Computed values

tetragonal Rh₄PdZn₅ (P4/mmm)
functional: DFT (r2SCAN)
cell volume per atom: 13.4 Å³ per atom

hexagonal PtAg₁₅ (P6̄m2)
functional: DFT (r2SCAN)
cell volume per atom: 17.1 Å³ per atom

orthorhombic Yb₂Ge (Pnma)
functional: DFT (r2SCAN)
cell volume per atom: 25.7 Å³ per atom
experimental value: volume = 27.43 Å³/atom (diffraction)

orthorhombic La₃Mg₂Au₃Al (Amm2)
functional: DFT (r2SCAN)
cell volume per atom: 24.7 Å³ per atom